Ba<sub>3</sub>Al<sub>2</sub>Si<sub>2</sub> (Immm) by DFT-r2SCAN => atomic volume 31.6 A^3/atom [experiment: volume = 29.86 Å³/atom (diffraction)]
GeS (P6<sub>3</sub>mc) by DFT-r2SCAN => atomic volume 29.2 A^3/atom [experiment: GeS (Pnma): volume = 20.54 Å³/atom (diffraction)]
LiTcNiSi (F-43m) by DFT-r2SCAN => atomic volume 11.4 A^3/atom
YAg (Cmcm) by r2SCAN+rVV10 => atomic volume 24.3 A^3/atom [experiment: YAg (Pm-3m): volume = 23.70 Å³/atom (diffraction)]
Li<sub>2</sub>PtH<sub>4</sub> (P4/mmm) by r2SCAN+rVV10 => atomic volume 9.1 A^3/atom
KGeI3 (Pna21) by r2SCAN+rVV10 => atomic volume 38.7 A^3/atom
Rb<sub>3</sub>(PF<sub>6</sub>)<sub>2</sub>I (R-3c) by r2SCAN+rVV10 => atomic volume 18.1 A^3/atom
Bi<sub>2</sub>Te<sub>2</sub>S (C2/m) by r2SCAN+rVV10 => atomic volume 32.1 A^3/atom [experiment: Bi2Te2S (R-3m): volume = 32.29 Å³/atom (diffraction)]
Br2Cl (C2) by r2SCAN+D4 => atomic volume 31.4 A^3/atom
MnP-type IrSi (Pnma) by DFT-r2SCAN => atomic volume 14.1 A^3/atom [experiment: volume = 13.99 Å³/atom (diffraction)]
LiNbCl<sub>6</sub> (R-3) by r2SCAN+D4 => atomic volume 23.4 A^3/atom
Pb<sub>2</sub>SnBrF<sub>5</sub> (Cm) by r2SCAN+rVV10 => atomic volume 17.9 A^3/atom
AgCa<sub>2</sub>YS<sub>4</sub> (Cmmm) by DFT-r2SCAN => atomic volume 22.4 A^3/atom
Na<sub>3</sub>PO<sub>4</sub> (Pmn2<sub>1</sub>) by r2SCAN+rVV10 => atomic volume 13.4 A^3/atom
InSn<sub>2</sub>Cl<sub>5</sub> (I4/mcm) by r2SCAN+rVV10 => atomic volume 27.0 A^3/atom
orthorhombic PdS2 (Pbca) by optB86b-vdW => atomic volume 19.1 A^3/atom [experiment: volume = 18.99 Å³/atom (diffraction)]